DFT results

When lutetium(III) selenide (space group R-3c, No. 167) is calculated with PBEsol, the static dielectric constant is 17.9. We ran rev-vdW-DF2 on VNbMo<sub>6</sub> (space group P4/mmm, No. 123) and found that its volume is 15.5 Å³ per atom. When indium monoxide (space group I4/mmm, No. 139) is calculated with PBEsol, the calculated smallest direct gap is 0.538 eV. We ran HSE06 on GaAl<sub>4</sub>As<sub>3</sub>P<sub>2</sub> (space group R3m, No. 160) and found that its mean electron effective mass is 0.32 electron masses. When Lu<sub>4</sub>Pd<sub>3</sub>PtBi<sub>4</sub> (space group P-43m, No. 215) is calculated with PET-OMat-S (machine-learned potential), the formation energy is -0.89 eV per atom. We ran r²SCAN on CdZn4SeTe4 (space group R3m) (-1.2% biaxial strain in the (10-10) plane) and found that its energy relative to the unstrained cell is 2.340 meV/atom and its mean in-plane stress, positive in tension is -1.102 GPa. When Ti2W3C2N3 (space group P-6m2) is calculated with LDA, the density of states within about 0.2 eV of the Fermi level is 0.549 states/eV per atom. When AlHf<sub>4</sub>N<sub>4</sub> (space group I4/m, No. 87) (at 4 GPa) is calculated with MACE-MPA-0 (machine-learned potential) (remark: without LO-TO splitting), the highest zone-center phonon frequency is 467 cm⁻¹. When ZnO2 (space group Pa-3) (+2% biaxial strain in the (001) plane) is calculated with HSE06, the calculated band gap is 4.34 eV. Experiment gives ZnO2 (Pa-3) a band gap of 4.6 eV (nanostructure, optical absorption). We ran r²SCAN on Ga<sub>2</sub>MoWO<sub>8</sub>F<sub>2</sub> (space group P-4m2, No. 115) (-1.6% [100] uniaxial strain) and found that its energy relative to the unstrained cell is 1.999 meV/atom and its uniaxial stress, positive in tension is -3.036 GPa. When BaZnGa2Mg (space group I-4m2) is calculated with PBEsol, the elastic constant C33 is 77.26 GPa, the elastic constant C44 is 39.12 GPa, the Drude plasma energy (mean over directions) is 4.787 eV, the Drude plasma energy (in the basal plane) is 4.472 eV, the Drude plasma energy (along c) is 5.364 eV and the resistivity times mean free path, ρλ (mean over directions) is 15.70 10⁻¹⁶ Ω m². When Mg<sub>2</sub>HgZnTe<sub>2</sub>S<sub>2</sub> (space group Fmm2, No. 42) is calculated with PBEsol, the mean electron effective mass is 0.13 electron masses. When rubidium iodate (space group R3c, No. 161) is calculated with r²SCAN, the calculated band gap is 3.23 eV. As measured, RbIO3 (R3m) has an optical gap of 4.0 eV (at an unstated temperature). When Y<sub>2</sub>CuZnAs<sub>2</sub>O<sub>2</sub> (space group P-4m2, No. 115) ((110) biaxial strain, ε = +2.4%) is calculated with MACE-MPA-0 (machine-learned potential), the energy relative to the unstrained cell is 8.858 meV/atom and the mean in-plane stress, positive in tension is 3.444 GPa. When GaAl<sub>4</sub>PSb<sub>4</sub> (space group R3m, No. 160) is calculated with MACE-MPA-0 (machine-learned potential), the elastic constant C44 is 23.72 GPa, the Poisson's ratio (Hill average) is 0.300, the Vickers hardness (empirical estimate) is 3.978 GPa, the longitudinal speed of sound in a polycrystal is 4.708 km/s, the transverse speed of sound in a polycrystal is 2.518 km/s and the elastic Debye temperature is 276.4 K. When lithium scandate (space group I-42d, No. 122) is calculated with BLYP, the mean electron effective mass is 1.05 electron masses.